Simulation summary

Co2TiSi (Fm-3m) by optB86b-vdW => formation energy -0.67 eV per atom [lab value: formation enthalpy -245 kJ/mol (give or take 0.018, at 298 K, by direct synthesis calorimetry)]
Ba3Gd2P4S16 (Pbcn) by B3LYP => theoretical least direct gap 3.84 eV
BiMn2O5 (Pbam) by r2SCANh => spin moment of Mn 3.25 μB
MnPS3 (manganese thiophosphate) (C2/m) by BEEF-vdW => lattice constant a 6.122 Å, lattice constant b 10.603 Å, lattice constant c 7.177 Å, cell angle β 106.45 degrees [lab value: a = 6.08 Å (on the paper's own axes)]
RbBiGeS4 (P21/c) by HSEsol => lattice constant a 6.569 Å, lattice constant b 6.791 Å, lattice constant c 17.862 Å, cell angle β 107.82 degrees
thenardite-type cadmium orthosilicate by vdW-DF-cx => lattice constant a 6.011 Å, lattice constant b 9.800 Å, lattice constant c 11.882 Å [lab value: a = 6.011 Å (single crystal, single-crystal X-ray diffraction, on the paper's own axes)]
orthorhombic disilver chromate by optB88-vdW => theoretical band gap 1.25 eV [lab value: band gap 1.76 eV (orthorhombic, powder, UV-vis diffuse reflectance)]
Pb5Ge3O11 (PGO) (P3) by r2SCAN+D3 => formation energy -1.58 eV per atom